First-principles data

Q: What does DFT-PBEsol give for Ti4Zn (I4/mmm) (biaxial ε∥ = -2.4%, (100) plane)?
A: The calculated electronic band gap is 0.00 eV.

Experiment gives unstrained HgS (F-43m) a volume of 25.05 Å³/atom (diffraction).
Task: estimate the PBEsol+D3 result for beta-HgS (F-43m) (+0.5% uniaxial strain along [001]).
Answer: cell volume per atom 24.0 Å3/atom